We ran r2SCAN on VAg2 in C2/m and found that its volume is 16.5 Å^3/atom.
When LaBi3Mo4N12 in C2 is calculated with PBEsol, the volume is 16.1 Å^3/atom.
Experiment gives Zn2SiO4 (R-3) at ambient pressure a volume of 12.42 Å³/atom (diffraction). We ran rigid-ion Morse (force field) on Zn2SiO4 in I-42d, tetragonal (at p = 5 GPa) and found that its volume is 10.9 Å^3/atom.
When NaAlSiS4 in I-4, tetragonal is calculated with vdW-DF2, the volume is 24.6 Å^3/atom.
Measurements on CoAsS (Pca21) find a volume of 14.51 Å³/atom (diffraction). When CoAsS in Pmn21, orthorhombic (starting structure Pmn2_1) is calculated with PBEsol, the volume is 14.3 Å^3/atom.
We ran optB88-vdW+U on Mn3MoO6 in R-3 and found that its volume is 12.1 Å^3/atom.
When In2TeO6 in Cmce is calculated with r2SCAN, the volume is 12.1 Å^3/atom.
When ScAgV2O7 in C2, monoclinic (uniaxially strained by -2.4% along [100]) is calculated with PET-OMat-S (machine-learned potential), the volume is 14.3 Å^3/atom.
When Hg4Zn4SeSTe6 in P1, triclinic is calculated with r2SCAN, the volume is 30.0 Å^3/atom.
When Mg2SnO4 in C2/m, monoclinic is calculated with rigid-ion Morse (force field), the volume is 11.6 Å^3/atom.
When BaMoO4 (I41/a) is measured, the volume is 16.67 Å³/atom (298 K, diffraction). We ran r2SCAN on scheelite-type BaMoO4 in I41/a, tetragonal and found that its volume is 16.7 Å^3/atom.
When YOs3B2 in P6/mmm, hexagonal is calculated with BEEF-vdW, the volume is 13.5 Å^3/atom.
When TaVPd in P4mm, tetragonal (at p = 1.5 GPa) is calculated with r2SCAN, the volume is 15.3 Å^3/atom.
We ran GAM on PbFCl-type GdOCl and found that its volume is 18.5 Å^3/atom.
Experimentally, ZrTe (P-6m2) has a volume of 23.68 Å³/atom (diffraction). When ZrTe in P63mc, hexagonal is calculated with PET-OMAD-S (machine-learned potential), the volume is 27.0 Å^3/atom.
When InGaAl4N2P4 in Cm is calculated with PET-OMAD-S (machine-learned potential), the volume is 17.4 Å^3/atom.